1. Hf₂N (space group Pnnm), spin polarization neglected: r2SCAN cell volume per atom 15.3 Å³ per atom
2. Sc2O2S (space group P63/mmc): r2SCAN cell volume per atom 13.5 Å³ per atom [lab value: volume = 13.43 Å³/atom (diffraction)]
3. BiNi₂O₄ (space group Fd3̄m): r2SCAN cell volume per atom 11.9 Å³ per atom
4. CaCu4In (space group F-43m): r2SCAN cell volume per atom 15.5 Å³ per atom
5. CuV (space group P2₁/m): r2SCAN cell volume per atom 12.6 Å³ per atom
6. chalcopyrite CuInSe₂: r2SCAN cell volume per atom 24.6 Å³ per atom [lab value: volume = 24.26 Å³/atom (diffraction)]
7. Ga4TeSe3 (space group Cm): r²SCAN+rVV10 cell volume per atom 26.1 Å³ per atom
8. Li4P2O7 (space group P-1): HSE06 cell volume per atom 11.0 Å³ per atom [lab value: Li4P2O7 (P21/c): volume = 10.96 Å³/atom (diffraction)]
9. CoHf₆Sb₂ (space group P6̄2m): r2SCAN cell volume per atom 20.4 Å³ per atom
10. B₂Cu₅O₁₀Sn (space group P2₁/c): r²SCAN+U cell volume per atom 10.3 Å³ per atom
11. Be₄CdTe₅ (space group I4̄): HSEsol cell volume per atom 23.9 Å³ per atom
12. Ag3TaS4 (space group P-43m): r2SCAN cell volume per atom 28.1 Å³ per atom
13. CaGa₂O₄ (space group P2₁/c): HSE06 cell volume per atom 13.4 Å³ per atom [lab value: volume = 13.29 Å³/atom (diffraction)]
14. AsCsTe₂ (space group P2₁/c): r²SCAN+rVV10 cell volume per atom 38.2 Å³ per atom
15. Hg₂PSb₃Sn₂ (space group C2): r²SCAN+rVV10 cell volume per atom 31.7 Å³ per atom
16. Fe₈Ni (space group I4/mmm): r2SCAN cell volume per atom 11.6 Å³ per atom